DFT-r2SCAN run on RhPb4 (I422) finished: atomic volume = 26.5 Å^3/atom
r²SCAN+rVV10 run on Rb4(N3)3I (P4/mbm) finished: atomic volume = 21.3 Å^3/atom
r²SCAN+rVV10 run on C11b TaNi2 finished: atomic volume = 12.8 Å^3/atom; vs expt.: volume = 13.23 Å³/atom (diffraction)
r²SCAN+rVV10 run on Pb2(BO3)F (P321) finished: atomic volume = 15.1 Å^3/atom; vs expt.: Pb2(BO3)F (P63/m): volume = 15.75 Å³/atom (296 K, diffraction)